DFT results

According to MGGAC, orthorhombic I (space group Cmce, orthorhombic) has a directionally averaged hole effective mass (harmonic mean) of 0.346 m₀. According to r2SCAN+D3(BJ), C48H20Cl4 (space group P-1, triclinic) (under 2 GPa) (remark: doubtful: two programs disagree under rVV10) has a cell parameter a of 3.690 Å and a length of lattice vector c of 14.50 Å. In experiments on C48H20Cl4 (P-1), a = 4.074, b = 14.151, c = 14.771 Å (single crystal, 200 K, single-crystal X-ray diffraction, on the paper's own axes). At the HSE06 level, PbTe2 (space group Pa-3, cubic) shows a calculated energy gap of 0.75 eV. According to HSE06+D3, Be2Cl3I (space group Cm) has a cell parameter a of 12.08 Å, a lattice parameter b of 5.370 Å, a length of lattice vector c of 5.731 Å, a crystal density of 2.477 g/cc, an average nearest-neighbor distance ⟨d_NN⟩ of 2.085 Å and a conventional unit cell angle β of 115.0 degrees. According to HSE06, YbFe2Ge2 (space group I4/mmm) (spins alternating (001) planes) has a maximum local spin moment of 3.223 Bohr magnetons and an energy difference E − E(FM start) of 36.40 meV per Fe atom. At the SG4 level, Ag5In2Sn2 (space group P-3m1, trigonal) (under 0.5 GPa) shows a calculated energy gap of 0.00 eV. At the WC level, RbLaS2 (space group R-3m, rhombohedral) (using the RbLaSe2 cell parameters) shows a CBM effective mass of 0.79 m₀. At the rev-vdW-DF2 level, Mn2CrS6 (space group C2/m, monoclinic) shows a mean distance d_avg of the 3 nearest atoms from the S site of 2.333 Å. According to HSE06, Li4RhO4 (space group I4/m, tetragonal) has a calculated energy gap of 1.99 eV. According to SCAN, NiAs-type ZrTe (remark: doubtful) has an avg. Fermi velocity v_F of 3.752 10⁵ m/s. At the PBEsol level, MgSn2P2 (space group Cmc21, orthorhombic) shows a crystal density of 4.506 g/cc, an average nearest-neighbor distance ⟨d_NN⟩ of 2.594 Å, a cell parameter a of 4.004 Å, a lattice parameter b of 13.91 Å, a length of lattice vector c of 8.563 Å and a d_avg (P site to first-shell neighbours) of 2.940 Å. At the HSE06 level, 4H-ZnS (space group P63mc, hexagonal) (+1% biaxial strain parallel to (11-20)) (remark: doubtful: the reference from which the result counts may be unsound) shows a strain perpendicular to the (11-20) plane of -0.445 %. At the PBEsol level, VCr2 (space group P21/m, monoclinic) shows a reflectivity R(λ = 589 nm) of 62.75 %, an optical constant n at 589 nm of 4.053, a k (589 nm) of 4.241, an optical constant n at 193 nm of 0.749 and a k (193 nm) of 2.402. According to PBEsol+DMFT, NiCl2 (space group P21/c, monoclinic) has a calculated energy gap of 3.71 eV. When NiCl2 (R-3m) is measured, the band gap is 4.7 eV. At the r2SCAN level, Cd3Zn2Se3Te2 (space group Cm, monoclinic) (under uniaxial strain of -2.25% in the [100] direction, other dimensions fixed) shows a strain-induced change in total energy of 4.369 meV/atom and a uniaxial stress (+ tensile, − compressive) of -2.002 GPa. At the rVV10 level, MnP-type SnPd shows a formation energy from the elements of -0.48 eV per atom. At the r2SCAN level, ZrMo3 (space group Fm-3m, cubic) shows an incompressibility of 213 GPa. At the PBEsol+U level, Mg3ZnV2O8 (space group R-3m) shows a magnetic moment per atom of 0.14 μ_B/atom. According to OFR2, Ba2PtIrSb2 (space group P-6m2, hexagonal) has a formation energy from the elements of -0.80 eV per atom. According to PET-OMat-S (machine-learned potential), Mg3Cu4In (space group I4/mmm, tetragonal) has a volume per atom of 15.7 Å^3/atom. At the PBE0-1/3 level, NaScAs2O7 (space group C2, monoclinic) (-1% biaxial strain parallel to (001)) shows a calculated energy gap of 7.51 eV. At the r2SCAN+D3(BJ) level, Hf2NbTe6 (space group C2/m, monoclinic) shows a mean density of states in a window of roughly ±0.2 eV centred on E_F of 0.471 states/eV per atom, an isotropic shear modulus μ (Hill approximation) of 16.07 GPa, a polycrystalline Young's modulus (Hill) of 40.52 GPa and a Poisson's ratio (Voigt–Reuss–Hill average) of 0.261. According to HSE06, VMo2Mn6Si3 (space group C2/m, monoclinic) has a calculated energy gap of 0.00 eV. According to PBEsol, TiCoNi2Al4 (space group P4/mmm, tetragonal) has a volume per atom of 12.6 Å^3/atom. At the r2SCAN level, 2H-YCuO2 (+1.2% biaxial strain parallel to (10-10)) shows a length of lattice vector c of 11.50 Å, a crystal density of 4.923 g/cc, an average nearest-neighbor distance ⟨d_NN⟩ of 1.943 Å, a distance from copper to the closest atom in its first coordination shell of 1.831 Å, a largest Cu–ligand distance in the first coordination shell of 1.831 Å and a strain perpendicular to the (10-10) plane of -1.015 %. In experiments on unstrained YCuO2 (P63/mmc), a = 3.522, c = 11.42 Å (powder). At the PBEsol level, B2 NiMn (space group Pm-3m, cubic) shows a mean density of states in a window of roughly ±0.2 eV centred on E_F of 0.766 states/eV per atom, an avg. Fermi velocity v_F of 3.535 10⁵ m/s, a spin polarization near the Fermi level of -64.40 % and a maximum local spin moment of 3.428 Bohr magnetons. At the GW (G0W0@r2SCAN) level, a 2D form of ordered PbSe0.5Te0.5 shows a calculated smallest valence-to-conduction band gap at the same k-point of 1.847 eV. At the r2SCAN level, AgNbWO6 (space group P-421m) shows a volume per atom of 12.9 Å^3/atom. At the HSE06+BSE level, BaLaAlO4 (space group I4mm, tetragonal) shows an index of refraction n at a wavelength of 589 nm accounting for electron-hole attraction of 2.119. According to r2SCAN, Ir2VAl (space group Fm-3m) has a mean density of states in a window of roughly ±0.2 eV centred on E_F of 0.840 states/eV per atom, an avg. Fermi velocity v_F of 1.542 10⁵ m/s, a spin polarization near the Fermi level of 94.42 % and a maximum local spin moment of 1.576 Bohr magnetons. According to LDA, GaSb5Te9 (space group P3m1, trigonal) has a mean density of states in a window of roughly ±0.4 eV centred on E_F of 0.254 states/eV per atom. At the MACE-MPA-0+D3(BJ) (machine-learned potential) level, Ca2Ti2SnO8 (space group C2/m, monoclinic) (under uniaxial strain of -3% in the [001] direction) shows a strain-induced change in total energy of 6.462 meV/atom and a uniaxial stress (+ tensile, − compressive) of -5.206 GPa.